DFT results

Experiment gives TlI (Pm-3m) a volume of 36.99 Å³/atom (diffraction). Calculations on rock salt thallium(I) iodide with DFT (PBE) yield a volume per atom of 45.2 A^3/atom. Calculations on Fe3Zn (Pm-3n) with DFT (PBE) yield a magnetic moment per atom of 1.72 μ_B/atom.